{"formula": "NaAlTiSe4", "sg": "I-4", "xc": "HSE", "cell volume per atom [Å3/atom]": 29}
{"formula": "Ru5InAl4", "sg": "P4/mmm", "xc": "r²SCAN-L", "cell volume per atom [Å3/atom]": 14}
{"formula": "NbZnGa", "sg": "P6_3/mmc", "xc": "r²SCAN", "ΔHf [eV atom⁻¹]": -0.2}
{"formula": "SiC", "sg": "P3m1", "xc": "GGA-PBEsol", "energy per atom referenced to the P63mc structure [meV atom⁻¹]": 1.00}
{"formula": "C10H18Br2N4S2Sn", "sg": "P-1", "case": "-2.4% strain applied along the [010] axis", "xc": "optB88-vdW", "remark": "doubtful: the cells may differ in a second way, such as a distortion that only some of them made, so their differences needn't come from the stated change", "computed direct band gap [eV]": 3.494}
{"formula": "Mg2SnSiN4", "sg": "I-42m", "case": "-0.5% strain applied along the [001] axis", "xc": "HSE", "computed direct band gap [eV]": 3.277, "median photon energy hν for optical transitions [eV]": 9.010, "strain-induced change in total energy [meV atom⁻¹]": 0.182, "applied uniaxial stress (σ > 0 for tension) [GPa]": -0.862}
{"formula": "GaVO4", "sg": "Pnc2", "xc": "HSE12s", "computed direct band gap [eV]": 3.716}
{"formula": "Tl3NbO4", "sg": "I-42m", "xc": "mBJ", "effective mass of electrons [m₀]": 0.89}
{"formula": "Hf4Fe4Ir2Rh2AlIn3", "sg": "Fmm2", "xc": "r²SCAN", "ΔHf [eV atom⁻¹]": -0.4}
{"formula": "Co7Pd", "sg": "P-6m2", "case": "-0.5% equibiaxial strain in (10-10)", "xc": "r²SCAN", "average DOS within approximately ±0.2 eV of the Fermi level [states/eV per atom]": 0.759, "near-EF spin polarization [%]": -67.66, "maximum local spin moment [μB]": 1.881}
{"formula": "CrNi3", "sg": "Pmmn", "xc": "RPA@r²SCAN", "remark": "doubtful: it includes the strain energy of another functional's geometry", "ΔHf [eV atom⁻¹]": 0.0}
{"formula": "Er2Zr2O7", "sg": "C2/m", "xc": "GGA-PBEsol", "maximum local spin moment [μB]": 2.867}
{"formula": "In3O", "sg": "P6_322", "xc": "GGA-PBEsol", "average DOS within approximately ±0.2 eV of the Fermi level [states/eV per atom]": 0.229}
{"formula": "ZrTi5Ga2O2", "sg": "Amm2", "xc": "GGA-PBEsol", "lowest q = 0 optical phonon frequency ν_opt (minus sign if imaginary) [cm^-1]": 127.8}
{"formula": "Hg2SeTe", "sg": "P3m1", "xc": "r²SCAN", "cell volume per atom [Å3/atom]": 33}
{"formula": "Au4MnTe4", "sg": "I-42m", "xc": "AM05", "magnetic moment per atom [μB per atom]": 0.4}
{"formula": "BaTlO6I", "sg": "P312", "xc": "r²SCAN", "ΔHf [eV atom⁻¹]": -1.3}
{"formula": "C14H10Br2", "sg": "P21/c", "case": "at 1 GPa", "xc": "r²SCAN+D3(BJ)", "cell volume per atom [Å3/atom]": 10, "experiment": "C14H10Br2 (P21/c) at ambient pressure: volume 11.83 Å³/atom (293 K, diffraction)"}
{"formula": "L21 MnCo2Ge", "case": "+3% equibiaxial strain in (001)", "xc": "r²SCAN", "computed electronic band gap [eV]": 0.0, "experiment": "unstrained MnCo2Ge (L21 Heusler, Fm-3m): band gap 0 eV (metallic, no gap)"}
{"formula": "Pt2Cu3", "sg": "I4/mmm", "xc": "BEEF-vdW", "average DOS within approximately ±0.2 eV of the Fermi level [states/eV per atom]": 0.499}
{"formula": "K2Cu", "sg": "P6/mmm", "xc": "HSE", "cell volume per atom [Å3/atom]": 40}
{"formula": "IrAsF6", "sg": "R-3", "xc": "GGA-PBEsol", "hole effective mass (harmonic mean over directions) [m₀]": 2.820, "Hill-averaged shear modulus GH [GPa]": 22.03, "Young's modulus E in the Hill approximation [GPa]": 53.26, "single-crystal elastic constant C11 [GPa]": 52.07, "single-crystal elastic constant C12 [GPa]": 2.92}
{"formula": "Bi2Te3", "sg": "C2", "xc": "HSE06+D3", "cell volume per atom [Å3/atom]": 36, "experiment": "Bi2Te3 (R-3m): volume 33.95 Å³/atom (diffraction)"}
{"formula": "Pd6In2SnSb", "sg": "P-6m2", "xc": "GAM", "cell volume per atom [Å3/atom]": 20}